Simulation summary

SevenNet-0 (machine-learned potential) gives In3BN4 (P3m1) a volume of 13.7 Å³/atom.
PBEsol predicts that Ge3SnS2Te2 (P4/mmm) (at 1 GPa) has a volume of 23.8 Å³/atom.
PBE gives CsFeSe2 (Immm) (spins alternating (001) planes) a volume of 33.2 Å³/atom.
LDA gives NbMo (Cmmm) (-2% biaxial strain in the (001) plane) a volume of 15.7 Å³/atom.
r2SCAN predicts that Na3CaYSe4 (P-43m) has a volume of 30.7 Å³/atom.
PBEsol predicts that Ba2GeTe3 (P-3m1) has a volume of 36.1 Å³/atom.
r2SCAN+D3(BJ) predicts that Ga2TeSe (P3m1) (+0.8% biaxial strain in the (0001) plane) has a volume of 27.7 Å³/atom.
PBE gives NbAs (I41md) a volume of 17.7 Å³/atom. In the lab, NbAs (I41md) shows a volume of 17.39 Å³/atom (diffraction).
LDA gives rhombohedral Sb2Se3 a volume of 25.6 Å³/atom. When Sb2Se3 (Pnma) is measured, the volume is 26.92 Å³/atom (diffraction).
revTPSS predicts that hexagonal WSi2 (P6222) has a volume of 13.2 Å³/atom. When WSi2 (I4/mmm) is measured, the volume is 13.48 Å³/atom (diffraction).
GFN1-xTB (tight binding) gives In3Ga5N8 (P3m1) a volume of 14.4 Å³/atom.
PBE gives cubic BaZrO3 (Pm-3m) (+2.4% biaxial strain in the (110) plane) a volume of 15.6 Å³/atom. Experimentally, unstrained BaZrO3 (Pm-3m) has a volume of 14.73 Å³/atom (diffraction).